DFT results

Compound & Symmetry & Case & experimental value & Method & Remark & Result \\
\hline
Nb$_{4}$P$_{4}$Se$_{3}$S & C2 & - & - & PET-MAD-S 1.6 (machine-learned potential) & - & K$_{0}$ 122 GPa \\
CoNiAl2 & P4/mmm & (110) surface, 8.2 Å film & - & PBE & - & average DOS within approximately ±0.2 eV of the Fermi level 0.485 states/eV per atom; spin polarization near E$_{F}$ 11.42 %; largest on-site spin moment 0.374 μ_B \\
LiI3O8 & P-4 & - & - & PBE & doubtful & hole conductivity effective mass (directional harmonic mean) 3.252 m_e \\
K$_{3}$Cl$_{2}$Br & P-6m2 & point defect $\mathrm{V_{K}}^{0}$ (next to 6 Cl), supercell size: 24 atoms, reference: pure elements & - & PBE & - & energy of formation 4.6 eV \\
CoAl$_{2}$ & P-3m1 & (11-20) face, d$_{slab}$ = 6.9 Å & - & PBEsol & - & mean nearest-neighbour distance 2.375 angstrom; height difference between the highest and lowest nuclei in the film 5.597 angstrom; min. internuclear distance 2.328 angstrom \\
ordered Si$_{0.5}$Sn$_{0.25}$Ge$_{0.25}$ & P-4m2 & - & - & PBEsol & - & highest zone-center phonon frequency of the computed cell 375.0 cm-1; energy relative to the composition-weighted average of SiSn and SiGe in their F-43m forms 34.20 meV atom⁻¹ \\
Mg$_{4}$GeSiO$_{8}$ & P3m1 & point defect $\mathrm{O_{i}}^{0}$, 28-site supercell & - & HSE06@PBE & - & computed widest DOS gap near the Fermi level E$_{F}$ 4.934 eV; computed highest occupied to lowest unoccupied eigenvalue gap 4.934 eV \\
Cr2Se2Te & R3m & - & - & rev-vdW-DF2 & - & largest on-site spin moment 3.015 μ_B \\
ZrNbBSi & R3m & (11-20) face, d$_{slab}$ = 3.4 Å & - & RPBE & - & electron affinity (EA) 4.0 eV \\
Pd$_{3}$PtTe$_{4}$ & P-3m1 & (10-10) face, d$_{slab}$ = 3.6 Å & - & PBE & - & E$_{vac}$ − E$_{F}$ 4.6 eV \\
W$_{3}$MoGeSi$_{7}$ & Amm2 & point defect $\mathrm{Hf_{W}}$ (next to 10 Si), 1 out of 6 & - & PBEsol & - & average DOS within approximately ±0.4 eV of the Fermi level 0.214 states/eV per atom \\
TiO2 & Pnma & (001) surface, 18.1 Å film & TiO2 (P42/mnm): ionisation energy 7.36 eV (single crystal, (001) face, photoelectron spectroscopy) & PBEsol & - & VBM depth below vacuum 6.7 eV \\